monoclinic B3 Bi1 O6 (No. 4) / r2SCAN / bulk modulus 155 GPa; vs experiment: B3 Bi1 O6 (C2): bulk modulus 38 GPa (high-pressure powder XRD)
alpha-MoO3 (No. 62) / r2SCAN / density 4.60 g/cm³ / energy above competing phases 28 meV/atom / cohesive energy 5.58 eV/atom; vs experiment: density 4.7 g/cm³ (298 K), cohesive energy 5.5367 eV per atom (rhombic, 0 K)
monoclinic C7 Y1 (No. 12), spin-orbit: if heavy / r2SCAN / resistivity at 300 K of a square wire 8 nm wide in r2SCAN, with any correction for spin-orbit coupling 23.9 μΩ cm
LiAlTe2 (I-42d) / r2SCAN / density 3.98 g/cm³ / energy above competing phases -57 meV/atom / cohesive energy 3.28 eV/atom